* AlRhRuZr (space group P63mc): r²SCAN bulk modulus B 178 GPa
* Pt2SnO6 (space group Pnnm): r²SCAN net magnetic moment μ 0.00 μB/atom
* MgCu5Cd4 (space group P4/m): r²SCAN bulk modulus B 98 GPa
* KBiTa4O4F16 (space group Pnn2): r²SCANh, of the electrons alone, at long wavelengths refraction index 1.584, refractive index anisotropy (Δn) 0.243
* GaZnNOF6 (space group Pnma): r²SCAN+rVV10 bulk modulus B 29 GPa
* NbZr2LuO8 (space group C2): r²SCAN calculated bandgap 4.13 eV
* Rh4Ru7Li (space group P-6m2): r²SCAN mass per unit volume 11.51 g/cc, signed distance to the hull of all other phases (positive above) 41 meV/atom, cohesive energy (E_coh) 5.63 eV per atom, electronic density of states at the Fermi level N(E_F) 0.93 per eV per atom
* Cs2AuH2I (space group P4/mmm): r²SCAN+rVV10 mean atomic volume 30.6 Å3/atom
* SrMn(CO3)2 (space group P63/m): r²SCAN+U min. optical phonon freq. 44 1/cm
* beryllium orthovanadate (space group R3), (10-11) slab: r²SCAN (remark: may be polar) surface energy γ 1.01 J/m2
* molybdenum trioxide (space group I23), temperature: 900, bands: hse06, carriers: electrons, doping: 19: AMSET without the carriers' screening of phonons (r²SCAN's bands fitted to HSE06's, with spin-orbit coupling) n-type carrier mobility at 900 K computed with AMSET 8 cm²/Vs, AMSET electron mobility along the second-best axis at 900 K 8 cm²/Vs, polar optical phonon (POP) fraction of intrinsic electron scattering at 900 K 98 %, electron POP scattering rate at 900 K (undoped crystal) 286.1 per ps, AMSET-calculated mobility at 900 K for an electron concentration of 10¹⁹ cm⁻³ 8 cm²/Vs, n-type electrical conductivity from AMSET at a carrier density of 10¹⁹ cm⁻³ and T = 900 K 12 S/cm
* Pt3Zr (space group R-3m): r²SCAN+rVV10 mean atomic volume 16.1 Å3/atom [lab value: Pt3Zr (Pm-3m): volume = 15.88 Å³/atom (diffraction)]
* baddeleyite titanium dioxide: r²SCANh ε_∞ 6.37, min. optical phonon freq. (Γ point) 135 1/cm, maximum zone-center phonon frequency with LO-TO splitting 872 1/cm [lab value: TiO2 (rutile, P42/mnm): electronic permittivity = 7.37 (weighted mean over directions)]
* GaCd2F7 (space group Pnma): r²SCAN formation energy -2.65 eV per atom
* Ni2Lu2O7 (space group Fd-3m), (110) slab, spin-paired calculation: r²SCAN+U ionisation energy 4.73 eV
* Ni2MgO4 (space group I41/amd): Boltzmann equation in r²SCAN+U r2SCAN+U average phonon linewidth-to-frequency ratio at 300 K 0.9 %